Computed values

Calculations on ordered Rb0.75K0.25BF4 [P-4m2] with G0W0 with the Bethe-Salpeter equation (from r2SCAN) yield a calculated optical bandgap at the G0W0/BSE level of 11.53 eV and a calculated binding energy of the exciton associated with the optical gap of 1.76 eV.
With G0W0 with the Bethe-Salpeter equation (from r2SCAN), we obtain for SrB4O7 [P21212] (remark: estimated for the indirect exciton, with the direct one at 10.07 eV) a calculated optical bandgap at the G0W0/BSE level of 9.59 eV. Experimentally, SrB4O7 (orthorhombic Pmn21) has an optical gap of 10.33 eV (optical absorption edge).
Calculations on La4SbO4I [C2/m] with G0W0 with the Bethe-Salpeter equation (from r2SCAN) (remark: estimated for the indirect exciton, with the direct one at 1.03 eV) yield a calculated optical bandgap at the G0W0/BSE level of 0.92 eV.
With G0W0 with the Wannier-Mott model (from r2SCAN), we obtain for Sc2GeSe4 [Fd-3m] (remark: with the binding by the Wannier-Mott model) a calculated optical bandgap at the G0W0/BSE level of 1.36 eV and a lowest zero-momentum exciton energy E_X (G0W0/BSE) of 1.40 eV.
With G0W0 with the Bethe-Salpeter equation (from r2SCAN), we obtain for C20H18O2N4 [P-1] (remark: estimated for the indirect exciton, with the direct one at 1.96 eV) a calculated optical bandgap at the G0W0/BSE level of 1.71 eV.
With G0W0 with the Bethe-Salpeter equation (from r2SCAN), we obtain for MgSO4 [Cmcm] (remark: estimated for the indirect exciton, with the direct one at 8.85 eV) a calculated optical bandgap at the G0W0/BSE level of 8.75 eV.
Calculations on palmierite-type Ba3Nb2O8 [R-3m] with G0W0 with the Bethe-Salpeter equation (from r2SCAN) yield a calculated optical bandgap at the G0W0/BSE level of 5.82 eV, a lowest zero-momentum exciton energy E_X (G0W0/BSE) of 5.91 eV and a calculated binding energy of the exciton associated with the optical gap of 0.89 eV.
Calculations on TlBaF5 [P212121] with G0W0 with the Bethe-Salpeter equation (from r2SCAN) yield a calculated optical bandgap at the G0W0/BSE level of 4.82 eV, a lowest zero-momentum exciton energy E_X (G0W0/BSE) of 4.82 eV and a calculated binding energy of the exciton associated with the optical gap of 0.77 eV.